Computed values

Crystal & Symmetry & Case & observed & Functional & Cell volume per atom [Å3/atom] \\
\hline
K1 P2 Tl1 Zn2 & P-3m1, #164 & - & - & vdW-DF-cx & 24 \\
ordered InAs0.5P0.5 & P1, #1 & - & - & GGA-PBEsol & 27 \\
Ti4O5 & I4/m & +1% uniaxial strain along [001] & - & HSE12s & 10 \\
Cr1 Pt5 & Pm, #6 & -1.2% uniaxial strain along [010] & - & HSE & 15 \\
Co3 Cu1 Hf2 & P6_3/mmc, #194 & - & - & r²SCAN & 14 \\
TaCoGe2 & P4/nmm & - & - & r²SCAN & 15 \\
Ag2 Ni5 & I4/mmm, #139 & - & - & EAM (force field) & 13 \\
Cd5 Hg1 S4 Se2 & P3m1, #156 & - & - & SevenNet-0 (machine-learned potential) & 28 \\
Cu2SiSe3 & Cc & +2.25% biaxial strain in the (010) plane & - & GGA-PBEsol & 21 \\
tin dioxide (SnO2) & Fd-3m, #227 & -3.6% uniaxial strain along [110] & unstrained SnO2 (P42/mnm): volume 11.92 Å³/atom (diffraction) & BLYP & 16 \\
Pt1 Rh1 V4 & F-43m, #216 & - & - & PET-OMAD-S (machine-learned potential) & 13 \\
Co1 Mn3 Pb2 V2 & R3m, #160 & - & - & HSE & 14 \\